First-principles data

compound, space group, system, observed, functional, remark, highest Γ-point phonon frequency [cm^-1]
Cd6S4SeTe, P3m1, -, -, PBEsol, without LO-TO splitting, 288
Y2PdSi, Amm2, -, -, PBEsol, without LO-TO splitting, 279
Sr4GeTeI2, P2/m, -, -, PBEsol, without LO-TO splitting, 162
Cd2Hg3Te5, R3m, -, -, SevenNet-l3i5 (machine-learned potential), without LO-TO splitting, 138
VMo2CrO6, "R3, no. 146", at a pressure of 8 GPa, -, r²SCAN, without LO-TO splitting, 712
HfVWSi6, "Fmm2, no. 42", -, -, PET-MAD-S 1.6 (machine-learned potential), without LO-TO splitting, 406
Si4GeC3, "P-43m, no. 215", -1.6% (001) biaxial strain, -, PET-MAD-S 1.6 (machine-learned potential), without LO-TO splitting, 722
LaHg3Al, "I4mm, no. 107", +0.5% (001) biaxial strain, -, r²SCAN, without LO-TO splitting, 294
wurtzite indium monophosphide, -, -2.4% uniaxial strain parallel to [11-20], "unstrained InP (zinc blende, F-43m): highest zone-centre phonon = 302 cm⁻¹ (confocal micro-Raman)", Vashishta (force field), without LO-TO splitting, 360
L12 Mn3Ge, Pm-3m, -, -, HSE06, doubtful; without LO-TO splitting, 225
L12 PtNi3, -, -2% (110) biaxial strain, -, PET-OMat-S (machine-learned potential), without LO-TO splitting, 275
2H-stannic sulfide, -, under +1.5% shear between [0001] and [11-20], "unstrained SnS2 (P-3m1): highest zone-centre phonon = 339 cm⁻¹ (single crystal, room-temperature far-infrared reflectivity)", PET-OMAD-S+D3(BJ) (machine-learned potential), doubtful: it relaxed to a cell whose proportions differ from the given one's by over 8%; without LO-TO splitting, 334
BVO4, "I41/amd, no. 141", -, -, PBEsol, without LO-TO splitting, 1019
CaZnO2, P4/mmm, -, -, MACE-MPA-0 (machine-learned potential), without LO-TO splitting, 541
WMoNiAl, "F-43m, no. 216", -, -, BEEF-vdW, without LO-TO splitting, 303
K5AgO2Po, P4/mmm, -, -, r²SCAN, without LO-TO splitting, 527
ordered Ba0.75Sr0.25GaSi, "P-6m2, no. 187", -, -, PBEsol, without LO-TO splitting, 356
Ga2CO, "R-3m, no. 166", -, -, r²SCAN, without LO-TO splitting, 640
Ca2Pt2Cd, "Immm, no. 71", -, -, PET-MAD-S 1.6 (machine-learned potential), without LO-TO splitting, 221
AgCu3O2, "P2, no. 3", -, -, r²SCAN, without LO-TO splitting, 673
CaNbOsGa, "F-43m, no. 216", -, -, PET-MAD-S 1.6+D3(BJ) (machine-learned potential), without LO-TO splitting, 293
ScIrGa2, "Cmcm, no. 63", +3% uniaxial strain parallel to [010], -, PBEsol, without LO-TO splitting, 243
HfSH2, "R-3m, no. 166", -, -, rVV10, without LO-TO splitting, 1354
ordered Mn3In0.5Ga0.5C, "Fm-3m, no. 225", "+2% strain along the [001] axis, no transverse cell relaxation", -, PBEsol, without LO-TO splitting, 706